Computed values

When BaNiS$_{2}$ (P4/nmm) (uniaxial [110] strain of +1%) is calculated with vdW-DF2, the theoretical bandgap is 0.00 eV. When Ba$_{2}$CaTi$_{3}$O$_{9}$ (Cmmm) (shear strain of +1.2% between the [001] and [100] directions) is calculated with r2SCAN (remark: doubtful: the result may have an error that comes from the set-up or the analysis), the m$_{e}$* is 0.62 m0. We ran SevenNet-l3i5 (machine-learned potential) on Ba$_{2}$LuAg$_{3}$O$_{6}$ (P4/mmm) (remark: without LO-TO splitting) and found that its top zone-centre optical mode is 675 cm-1. When lutetium tantalate (P$\bar{4}$m2) (external pressure of 4.5 GPa) is calculated with PBE, the cell volume per atom is 11.1 A^3/atom. In the lab, LuTaO4 (P2/c) at ambient pressure shows a volume of 11.92 Å³/atom (diffraction).